First-principles data

r²SCAN+rVV10 predicts that La2 Sb3 Th2 Tl1 in P4/mmm, no. 123 has a cell volume per atom of 33 Å3/atom.
r²SCAN gives Ca1 O4 Ti2 in Cmcm, no. 63 a cell volume per atom of 11 Å3/atom. When it is measured, the volume is 10.87 Å³/atom (diffraction).
r²SCAN predicts that B2 Co2 Tb1 in I4/mmm, no. 139 has a cell volume per atom of 12 Å3/atom.
r²SCAN predicts that PbGeS3 in Pnma has a cell volume per atom of 22 Å3/atom.
r²SCAN gives ordered Ta₀.₅Nb₀.₅ in Pm3̄m, no. 221 a cell volume per atom of 18 Å3/atom.
r²SCAN predicts that wurtz-stannite Ag₂CdGeS₄ has a cell volume per atom of 23 Å3/atom.
r²SCAN predicts that Cu1 P1 Si1 Zr1 in P4/nmm, no. 129 has a cell volume per atom of 15 Å3/atom.
PBEsol predicts that B2 Co2 La1 Ni1 in Cmmm, no. 65 has a cell volume per atom of 11 Å3/atom.
r²SCAN predicts that F12 H1 Ir2 Na5 in C2, no. 5 (spin-restricted) has a cell volume per atom of 13 Å3/atom.
r²SCAN+rVV10 predicts that Ag1 Ba1 F1 Te1 in P4/nmm, no. 129 has a cell volume per atom of 24 Å3/atom.
r²SCAN predicts that Tb3Mg5Ni4H16 in R3 has a cell volume per atom of 10 Å3/atom.
LDA gives BaCdGa in P-6m2 a cell volume per atom of 28 Å3/atom.